[PBE] Y2AlBN4 [Cm]: volume = 13.4 Å³ per atom
[PET-OMat-S (machine-learned potential)] ZrTiO4 [P2/c], +2.4% biaxial strain in the (001) plane, other dimensions held: energy relative to the unstrained cell = 19.38 meV/atom, mean in-plane stress, positive in tension = 9.248 GPa
[rev-vdW-DF2] HfPtSe4 [#12], -0.8% biaxial strain in the (100) plane: density of states within about 0.2 eV of the Fermi level = 0.143 states/eV per atom, energy relative to the unstrained cell = 1.112 meV/atom, mean in-plane stress, positive in tension = -0.879 GPa
[rVV10] GeSi2O6 [#5] (remark: doubtful): hole mass (harmonic mean over directions) = 3.318 m_e
[PBEsol] SrNb2O6 [#123], +2.25% biaxial strain in the (001) plane: lattice constant a = 4.013 Å, lattice constant c = 7.866 Å, density = 4.843 g/cm³, mean distance to the nearest neighbour = 2.058 Å, shortest distance from Sr to its first shell of neighbours = 2.714 Å, longest distance from Sr to its first shell of neighbours = 2.837 Å [experiment: unstrained SrNb2O6 (monoclinic, P21/c): density 5.11 g/cm³ (298 K)]
[PET-MAD-S 1.6 (machine-learned potential)] anatase (TiO2), +2.4% uniaxial strain along [001], other dimensions held: energy relative to the unstrained cell = 3.688 meV/atom, uniaxial stress, positive in tension = 4.425 GPa
[PBE] B32 LiCd: density = 5.230 g/cm³, mean distance to the nearest neighbour = 2.909 Å, lattice constant a = 6.718 Å, mean distance from the Cd site to its 8 nearest neighbours = 2.909 Å [experiment: a = 6.701 Å (NaTl type (B32))]
[r²SCAN] Ti2ZrCN2 [#156], -1% uniaxial strain along [1-100]: density of states within about 0.2 eV of the Fermi level = 0.368 states/eV per atom, energy relative to the unstrained cell = 1.565 meV/atom, uniaxial stress, positive in tension = -4.408 GPa
[GFN1-xTB (tight binding)] fluorite-type CoSi2, +1.6% biaxial strain in the (001) plane, other dimensions held (remark: without LO-TO splitting): top optical phonon = 310 cm⁻¹
[PBE] Ta3TiC4 [#47] (remark: doubtful: the k-mesh, or the interpolation on it, may be too coarse): density of states within about 0.2 eV of the Fermi level = 0.334 states/eV per atom
[GW (G₀W₀@PBEsol)] w-BN [#186], +2.4% uniaxial strain along [1-100]: calculated band gap = 6.72 eV [experiment: unstrained BN (h-BN, P63/mmc): band gap 6.1 eV]
[rigid-ion Morse (force field)] MgZnO2 [P3m1], +3.6% uniaxial strain along [0001]: volume = 12.0 Å³ per atom
[PBE+D3(BJ)] ordered In0.25Ga0.75Te0.5Se0.5 [#156], +1% biaxial strain in the (0001) plane: calculated smallest direct gap = 0.187 eV
[PBE] ordered InGa0.5Al0.5O3 [#187], -1% biaxial strain in the (0001) plane: strain normal to the (0001) plane = 0.884 %
[MS2] LaTaO4 [#4]: calculated smallest direct gap = 2.744 eV
[LDA] Ti [#225]: elastic constant C44 = 57.21 GPa, Poisson's ratio (Hill average) = 0.365, longitudinal speed of sound in a polycrystal = 5.859 km/s, transverse speed of sound in a polycrystal = 2.699 km/s, elastic Debye temperature = 358.9 K [experiment: Ti (P63/mmc): Poisson's ratio 0.32 (polycrystal, 295 K), transverse speed of sound 3125 m/s (298 K); Ti (hcp, P63/mmc): Debye temperature 420 K (determined near 4 K); Ti (phase not stated): longitudinal speed of sound 6070 m/s (polycrystal, 293 K, isotropic, unbounded solid)]